{"compound": "Li2Ag", "space_group": "R3m", "method": "GGA-PBE", "density of states within about 0.2 eV of the Fermi level [states/eV per atom]": 0.365, "mean Fermi velocity [10⁵ m/s]": 8.787}
{"compound": "tetragonal Mn3Ga", "experiment": "ordered moment 2 μB (powder, for Mn, neutron diffraction)", "method": "GGA-PBE", "density of states within about 0.2 eV of the Fermi level [states/eV per atom]": 0.824, "mean Fermi velocity [10⁵ m/s]": 2.900, "spin polarisation near the Fermi level [%]": -50.59, "largest spin moment on one atom [μB]": 2.646}
{"compound": "IrPt2", "space_group": "Immm", "system": "ε_biax = +1% in the (001) plane", "method": "LDA", "remark": "doubtful: the average over energy may be far from the value at the Fermi level itself, and can even change the other way", "density of states within about 0.2 eV of the Fermi level [states/eV per atom]": 1.731}
{"compound": "Mn2PdCdSb2", "space_group": "R3m", "method": "GGA-PBEsol", "remark": "not the ground state", "density of states within about 0.2 eV of the Fermi level [states/eV per atom]": 0.517, "spin polarisation near the Fermi level [%]": -38.94, "largest spin moment on one atom [μB]": 4.060}
{"compound": "Nb2N", "space_group": "P-31m", "system": "on the lattice of V2N", "method": "optB88-vdW", "density of states within about 0.2 eV of the Fermi level [states/eV per atom]": 0.300}
{"compound": "Fe2SeTe", "space_group": "P4mm", "method": "r²SCAN+rVV10", "density of states within about 0.2 eV of the Fermi level [states/eV per atom]": 0.634, "mean Fermi velocity [10⁵ m/s]": 3.557, "spin polarisation near the Fermi level [%]": 34.76, "largest spin moment on one atom [μB]": 2.530}
{"compound": "FeNi3Si2", "space_group": "P-3m1", "method": "GGA-PBEsol", "density of states within about 0.2 eV of the Fermi level [states/eV per atom]": 0.584, "spin polarisation near the Fermi level [%]": -10.12, "largest spin moment on one atom [μB]": 0.897}
{"compound": "Pt2Co2GeSi3", "space_group": "Pm", "system": "ε_biax = -2.4% in the (001) plane", "method": "GGA-PBEsol", "density of states within about 0.2 eV of the Fermi level [states/eV per atom]": 0.211, "mean in-plane stress, positive in tension [GPa]": -8.837}
{"compound": "TaOS", "space_group": "Pmn21", "system": "at a pressure of 1.5 GPa", "method": "LAK", "density of states within about 0.2 eV of the Fermi level [states/eV per atom]": 0.451}
{"compound": "Hf2Zr3N5", "space_group": "R-3m", "system": "[010] axis strained uniaxially by +1%", "method": "GGA-PBE", "density of states within about 0.2 eV of the Fermi level [states/eV per atom]": 0.327, "energy relative to the unstrained cell [meV/atom]": 1.286, "uniaxial stress, positive in tension [GPa]": 3.580}
{"compound": "Pt2Co3Ni3", "space_group": "P4mm", "system": "with the lattice vectors of Fe2Co3Ni3", "method": "GGA-PBEsol", "density of states within about 0.2 eV of the Fermi level [states/eV per atom]": 1.149, "spin polarisation near the Fermi level [%]": -38.38, "largest spin moment on one atom [μB]": 1.581}
{"compound": "LaRhGe3", "space_group": "I4mm", "method": "GGA-PBE", "density of states within about 0.2 eV of the Fermi level [states/eV per atom]": 0.326}
{"compound": "TiBiFe2O6", "space_group": "R3", "method": "revTPSS", "density of states within about 0.2 eV of the Fermi level [states/eV per atom]": 0.693, "largest spin moment on one atom [μB]": 3.607}
{"compound": "ScTaGa2As2", "space_group": "F222", "method": "GGA-PBEsol", "density of states within about 0.2 eV of the Fermi level [states/eV per atom]": 0.399}
{"compound": "Fe2Pt3Ni", "space_group": "P2/m", "method": "revTPSS", "density of states within about 0.2 eV of the Fermi level [states/eV per atom]": 0.889, "spin polarisation near the Fermi level [%]": -56.04, "largest spin moment on one atom [μB]": 3.072}
{"compound": "Mn4N", "space_group": "Pm-3m", "experiment": "ordered moment 3.8 μB (for Mn, 1a site)", "method": "GGA-PBEsol", "remark": "doubtful", "density of states within about 0.2 eV of the Fermi level [states/eV per atom]": 0.967, "spin polarisation near the Fermi level [%]": 59.44, "largest spin moment on one atom [μB]": 3.049}